We ran DFT (PBEsol) on tetragonal Ba2ScTaO6 (P4/mmm, #123) and found that its shear modulus (VRH average) is 100.5 GPa, its Hill Young's modulus EH is 249.3 GPa, its elastic constant C11 is 334.8 GPa, its elastic constant C12 is 88.70 GPa and its elastic constant C13 is 81.19 GPa.

When rhombohedral Na2ClBr (R-3m, #166) is calculated with SevenNet-0 (machine-learned potential), the shear modulus (VRH average) is 11.90 GPa, the Hill Young's modulus EH is 30.10 GPa, the elastic constant C11 is 37.09 GPa, the elastic constant C12 is 13.03 GPa, the elastic constant C13 is 14.60 GPa and the elastic constant C33 is 33.13 GPa.

When NaCl-type HgTe (starting from the R-3m structure) is calculated with PET-OMat-S (machine-learned potential), the shear modulus (VRH average) is 18.79 GPa, the Hill Young's modulus EH is 50.22 GPa, the energy per atom referenced to the P3221 structure is 117.8 meV atom⁻¹, the Poisson's ratio νH in the Hill approximation is 0.337, the isotropic aggregate VP is 2.854 km s⁻¹ and the transverse acoustic velocity vT in polycrystalline form is 1.416 km s⁻¹. Experimentally, HgTe (F-43m) has a shear modulus of 14.7 GPa, a Young's modulus of 39.4 GPa (290 K, Hill average from single-crystal stiffnesses), a Poisson's ratio of 0.344 (isotropic average of measured elastic constants) and a longitudinal speed of sound of 2.76 km/s (298 K).

We ran DFT (PBEsol) on orthorhombic InGaAsSb (Pmm2, #25) and found that its shear modulus (VRH average) is 27.62 GPa, its Hill Young's modulus EH is 70.58 GPa, its Poisson's ratio νH in the Hill approximation is 0.278, its empirically estimated Vickers hardness is 4.170 GPa, its isotropic aggregate VP is 4.013 km s⁻¹ and its transverse acoustic velocity vT in polycrystalline form is 2.226 km s⁻¹.

When anti-Ruddlesden–Popper Ca4Bi2O is calculated with DFT-LDA, the shear modulus (VRH average) is 35.71 GPa, the Hill Young's modulus EH is 87.42 GPa, the elastic constant C11 is 111.0 GPa, the elastic constant C12 is 25.68 GPa and the elastic constant C13 is 26.67 GPa.

When rhombohedral LaSc2LuO6 (R3, #146) is calculated with r²SCAN+D3(BJ)-ATM, the shear modulus (VRH average) is 76.52 GPa, the Hill Young's modulus EH is 197.2 GPa, the elastic constant C11 is 303.8 GPa, the elastic constant C12 is 141.4 GPa and the elastic constant C13 is 93.90 GPa.

When trigonal ZrV2N3 (P-3m1, #164) is calculated with PET-OMAD-S (machine-learned potential), the shear modulus (VRH average) is 122.3 GPa, the Hill Young's modulus EH is 319.6 GPa, the elastic constant C11 is 407.7 GPa, the elastic constant C12 is 174.1 GPa, the elastic constant C13 is 226.0 GPa and the elastic constant C33 is 410.7 GPa.

When trigonal Al2AsBi (P3m1, #156) (using the Al2AsSb cell parameters) is calculated with DFT-LDA (remark: doubtful), the shear modulus (VRH average) is 28.98 GPa, the Hill Young's modulus EH is 76.12 GPa, the elastic constant C11 is 109.0 GPa, the elastic constant C12 is 56.37 GPa, the elastic constant C13 is 36.28 GPa and the elastic constant C33 is 135.9 GPa.

When orthorhombic K2TaBiO6 (Amm2, #38) is calculated with SevenNet-l3i5 (machine-learned potential), the shear modulus (VRH average) is 66.60 GPa, the Hill Young's modulus EH is 159.7 GPa, the Poisson's ratio νH in the Hill approximation is 0.199, the isotropic aggregate VP is 5.220 km s⁻¹, the transverse acoustic velocity vT in polycrystalline form is 3.200 km s⁻¹ and the Debye temperature from elastic constants is 432.2 K.

We ran PET-OMat-S (machine-learned potential) on tetragonal Li2MnCoP2 (P-4m2, #115) and found that its shear modulus (VRH average) is 46.00 GPa, its Hill Young's modulus EH is 113.8 GPa, its elastic constant C11 is 148.1 GPa, its elastic constant C12 is 28.31 GPa, its elastic constant C13 is 48.08 GPa and its elastic constant C33 is 105.5 GPa.

When monoclinic Sc3AlN4 (Pm, #6) is calculated with SevenNet-l3i5 (machine-learned potential), the shear modulus (VRH average) is 58.12 GPa, the Hill Young's modulus EH is 153.7 GPa, the Poisson's ratio νH in the Hill approximation is 0.323, the isotropic aggregate VP is 7.912 km s⁻¹, the transverse acoustic velocity vT in polycrystalline form is 4.049 km s⁻¹ and the Debye temperature from elastic constants is 577.9 K.

When YSc2InN4 (P2/m) is calculated with r2SCAN meta-GGA, the shear modulus (VRH average) is 128.5 GPa, the Hill Young's modulus EH is 315.1 GPa, the Poisson's ratio νH in the Hill approximation is 0.226, the isotropic aggregate VP is 7.928 km s⁻¹ and the transverse acoustic velocity vT in polycrystalline form is 4.719 km s⁻¹.

We ran GFN1-xTB (tight binding) on Ga5AlN6 (Cm) and found that its shear modulus (VRH average) is 52.04 GPa, its Hill Young's modulus EH is 132.6 GPa, its Poisson's ratio νH in the Hill approximation is 0.274, its empirically estimated Vickers hardness is 7.858 GPa, its isotropic aggregate VP is 5.809 km s⁻¹ and its transverse acoustic velocity vT in polycrystalline form is 3.243 km s⁻¹.

We ran rev-vdW-DF2 on tetragonal SiC3 (P-4m2, #115) and found that its shear modulus (VRH average) is 265.9 GPa, its Hill Young's modulus EH is 604.0 GPa, its elastic constant C11 is 639.0 GPa, its elastic constant C12 is 19.12 GPa and its elastic constant C13 is 130.2 GPa.

We ran MACE-MPA-0 (machine-learned potential) on trigonal Co2PtSi6 (P-3m1, #164) and found that its shear modulus (VRH average) is 48.85 GPa, its Hill Young's modulus EH is 133.9 GPa, its elastic constant C11 is 245.6 GPa, its elastic constant C12 is 130.0 GPa, its elastic constant C13 is 137.0 GPa and its elastic constant C33 is 259.1 GPa.

We ran PET-OMAD-S (machine-learned potential) on tetragonal Ga3P2As (I-4m2, #119) (using the In3P2As cell parameters) and found that its shear modulus (VRH average) is 32.80 GPa, its Hill Young's modulus EH is 67.17 GPa, its elastic constant C11 is 68.78 GPa, its elastic constant C12 is -2.62 GPa, its elastic constant C13 is 4.68 GPa and its elastic constant C33 is 60.62 GPa.